rVV10 run on Ge2S2SeTe (P3m1, No. 156) finished: DOS near EF (about ±0.2 eV) = 0.415 states/eV per atom, modulus of rigidity (Hill average) = 9.45 GPa, E_VRH = 26.23 GPa, second-order elastic constant C11 = 85.17 GPa, second-order elastic constant C12 = 56.82 GPa, second-order elastic constant C13 = 17.19 GPa
AM05 run on NbZr (Fd-3m, No. 227) finished: volume = 19.5 A^3/atom
DFT-PBEsol run on rhombohedral aluminum carbide, +3.38% shear strain between [1-100] and [0001] (remark: without LO-TO splitting) finished: highest Γ-point phonon frequency = 857 cm⁻¹ [measured: Al4C3 (R-3m): highest zone-centre phonon = 864 cm⁻¹ (the highest of six Raman-active modes, at room temperature, by Raman spectroscopy, on a powder)]
PET-OMat-S (machine-learned potential) run on Co4Ge2Ni3 (P-3m1, No. 164) finished: lowest zone-centre optic mode frequency (negative when imaginary) = 93.48 cm⁻¹
DFT (r2SCAN) run on Au4Nb (I4/m, No. 87), -2.4% uniaxial strain along [001], other dimensions held finished: lowest zone-centre optic mode frequency (negative when imaginary) = 81.70 cm⁻¹
DFT (r2SCAN) run on LaY (P-6m2, No. 187) finished: volume = 35.6 A^3/atom
HISS run on triiron silicide (Fe3Si) (Fm-3m, No. 225), -2.4% uniaxial strain along [001] (remark: doubtful) finished: E_strained − E_unstrained = -95.48 meV per atom, σ (uniaxial, tension positive) = 7.235 GPa
DFT-PBEsol run on Al3NPAs (P3m1), at 16 GPa (remark: without LO-TO splitting) finished: highest Γ-point phonon frequency = 740 cm⁻¹